Calculated properties

| compound | space group | case | functional | result | experiment |
|---|---|---|---|---|---|
| Ti2PtAu | P4/mmm | on the lattice of Ti2PtCu | DFT-PBEsol | calculated E_g 0.00 eV | - |
| CaPd5 | P6/mmm, hexagonal | +1.6% isotropic strain within the (0001) plane | DFT-PBEsol | lattice parameter a 5.341 Å; c 4.335 Å; crystal density 8.869 g/cm^3; average distance from each atom to its closest neighbor 2.731 Å; shortest Ca nearest-neighbour distance 3.084 Å; maximum first-shell bond length around calcium 3.440 Å | unstrained CaPd5 (P6/mmm): a = 5.147, c = 4.224 Å (diffraction) |